Calculated properties

At the GFN1-xTB (tight binding) level, rock-salt indium mononitride (space group Fm-3m) shows a shear modulus (VRH average) of 72.00 GPa, an isotropic Young's modulus in the Voigt–Reuss–Hill (VRH) scheme of 180.9 GPa, a C11 of 288.3 GPa, a C12 of 41.67 GPa, a C44 of 49.45 GPa and a Voigt-Reuss-Hill Poisson ratio ν_VRH of 0.257. At the DFT (r2SCAN) level, chromium diantimonide (space group Fdd2) ((010)-plane biaxial strain: +3%) shows a calculated band-gap energy of 0.00 eV. In experiments on unstrained CrSb2 (Pnnm), the band gap is 0.16 eV (300 to 550 K, thermal gap, resistivity versus temperature). According to DFT (PBE), Al2BiLaO6 (space group R3) has an E_form of -2.64 eV/atom. At the DFT (r2SCAN) level, Y2GeSiO7 (space group Pm) (remark: doubtful: it includes the strain energy of another functional's geometry) shows an E_form of -3.19 eV/atom. At the WC level, Zr2CaSrO6 (space group I-42m) (remark: doubtful: it includes the strain energy of another functional's geometry) shows an E_form of -3.36 eV/atom. According to DFT-LDA, Al6IrTiMo (space group P2) (P = 7.5 GPa) has a density of states N(E) averaged over approximately E_F ± 0.2 eV of 0.538 states/eV per atom. At the DFT (PBE) level, Cd2HgS3 (space group P63mc) shows a volume of 26.4 Å³/atom. According to DFT (PBE), LiPt (space group P-6m2) has a density of states N(E) averaged over approximately E_F ± 0.2 eV of 0.312 states/eV per atom, an average band velocity magnitude at E_F of 8.554 10⁵ m/s, a direction-averaged ω_p of 6.749 eV, an ab-plane unscreened plasma frequency of 7.916 eV, a c-axis Drude plasma frequency of 3.363 eV and a product of resistivity and electron mean free path, averaged over directions of 9.810 10⁻¹⁶ Ω m². At the DFT (PBE) level, SnSi4Ge5 (space group R3m) ((11-20)-plane biaxial strain: +2%) shows an out-of-plane strain normal to (11-20) of -1.026 %. According to DFT (PBE), Ga4P3N (space group Cm) (+1.2% biaxial strain in the (010) plane) has a lattice parameter a of 13.99 Å, a b of 3.708 Å, a c of 6.519 Å, a theoretical density of 4.279 g cm⁻³, an average nearest-neighbor distance of 2.202 Å and a shortest Ga–X distance (X in the first shell) of 2.060 Å. According to DFT (PBE), a 2D form of WNI (remark: doubtful) has a WF of 5.06 eV. At the DFT (PBEsol) level, a 2D form of SnSSe (both in-plane lattice constants changed by +2%) shows an average nearest-neighbor distance of 2.644 Å, a distance between the outermost atomic planes of 3.008 Å, a shortest Se–X distance (X in the first shell) of 2.701 Å and a distance from selenium to the furthest atom in its first coordination sphere of 2.701 Å. According to DFT (PBEsol), InSc2YN4 (space group P4mm) ((001) biaxial strain, ε_∥ = -2.25%, ε_⊥ = 0) has an average nearest-neighbor distance of 2.200 Å, a shortest Y–X distance (X in the first shell) of 2.266 Å and a distance from yttrium to the furthest atom in its first coordination sphere of 2.433 Å. At the PBE+D3(BJ) level, WNbS2Se2 (space group P3m1) (+3% biaxial strain in the (0001) plane) shows a calculated band-gap energy of 0.00 eV. At the DFT (r2SCAN) level, Ni3FeB4 (space group Pm) shows a net magnetic moment μ of 0.19 Bohr magnetons per atom. At the DFT (PBE) level, copper(I) orthovanadate (space group I-42m) shows a lattice parameter a of 4.591 Å, a c of 9.052 Å, a theoretical density of 5.319 g cm⁻³, an average nearest-neighbor distance of 1.881 Å, a shortest O–X distance (X in the first shell) of 1.777 Å and a distance from oxygen to the furthest atom in its first coordination sphere of 1.777 Å. At the DFT (PBEsol) level, YScGaN3 (space group P3m1) (+2% uniaxial strain along [11-20], other dimensions held) shows an average nearest-neighbor distance of 2.235 Å, a shortest Ga–X distance (X in the first shell) of 2.176 Å and a distance from gallium to the furthest atom in its first coordination sphere of 2.258 Å. At the DFT (PBEsol) level, WC-type niobium(III) nitride (+1% [0001] uniaxial strain) shows a lattice parameter a of 2.924 Å, a c of 2.879 Å, a theoretical density of 8.325 g cm⁻³, an average nearest-neighbor distance of 2.219 Å, a shortest N–X distance (X in the first shell) of 2.219 Å and a distance from nitrogen to the furthest atom in its first coordination sphere of 2.219 Å. As measured, unstrained NbN (WC type, P-6m2) has a = 2.95 Å (Nb-rich limit of homogeneity range). As measured, unstrained NbN (fcc, Fm-3m) has a density of 8.47 g/cm³. At the DFT (PBEsol) level, TiZr (space group P-3m1) shows a calculated band-gap energy of 0.00 eV. According to DFT (PBEsol), ReNbGe2Si2 (space group Cm) ((001)-plane biaxial strain: -0.5%) has a lattice parameter a of 8.675 Å, a b of 3.236 Å, a c of 6.573 Å, a theoretical density of 9.323 g cm⁻³, an average nearest-neighbor distance of 2.633 Å and a shortest Ge–X distance (X in the first shell) of 2.638 Å. According to HSE06@PBE, La2LuAlO6 (space group P4/mmm) has a calculated smallest direct gap of 4.078 eV. At the DFT (PBE) level, GeSi3 (space group P-4m2) ((100)-plane biaxial strain: -1.5%) (remark: without LO-TO splitting) shows a highest-frequency Γ mode without LO–TO splitting of 495 cm^-1. Measurements on Si0.75Ge0.25 (diamond-type random alloy, Fd-3m) find a highest zone-centre phonon of 502 cm⁻¹ (film, 300 K, Raman scattering). According to PET-OMAD-S+D3(BJ) (machine-learned potential), H2CdO2 (space group P-3m1) (-2.4% biaxial strain in the (0001) plane) has a lowest optical phonon frequency at Γ (imaginary shown as negative) of 250.9 cm^-1. According to DFT (PBEsol), Si5Ge7 (space group Cm) has a volume of 21.7 Å³/atom. At the EAM (force field) level, Co3Ag (space group Pmmm) shows a shear modulus (VRH average) of 42.93 GPa, an isotropic Young's modulus in the Voigt–Reuss–Hill (VRH) scheme of 117.7 GPa, a Voigt-Reuss-Hill Poisson ratio ν_VRH of 0.370, a polycrystalline P-wave velocity of 4.765 km/s, a transverse acoustic velocity v_T in polycrystalline form of 2.161 km/s and a Debye characteristic temperature from elastic data of 309.6 K. According to DFT (PBE), Ni3PdGeSi3 (space group Pm) ((100)-plane biaxial strain: -2.25%) has a calculated band-gap energy of 0.00 eV. According to DFT (PBE), molybdenum mononitride (space group P63/mmc) has a lowest optical phonon frequency at Γ (imaginary shown as negative) of 105.0 cm^-1. At the rVV10 level, germanium(II) sulfide (space group Ibam) shows an E_form of -0.31 eV/atom. In the lab, GeS (Pnma) shows a formation enthalpy of -69 kJ/mol, or -0.358 eV/atom (298 K). According to MACE-MPA-0 (machine-learned potential), Mn2Co21B6 (space group Fm-3m) has a volume of 9.8 Å³/atom. According to revPBE+D3(BJ), TlPI4 (space group Cmmm) has an E_form of -0.46 eV/atom. According to PBEsol+D3(BJ), Bi2S3 (space group R-3m) (+2% uniaxial strain along [11-20]) has an E_strained − E_unstrained of 2.110 meV per atom and a uniaxial stress σ (positive in tension) of 1.379 GPa. At the DFT (PBEsol) level, B2 TiZn (space group Pm-3m) shows a theoretical density of 6.313 g cm⁻³, an average nearest-neighbor distance of 2.685 Å, a lattice parameter a of 3.100 Å and a mean distance between the zinc site and the 8 closest atoms of 2.685 Å. In experiments on it, a = 3.146 Å (B2 (CsCl type)).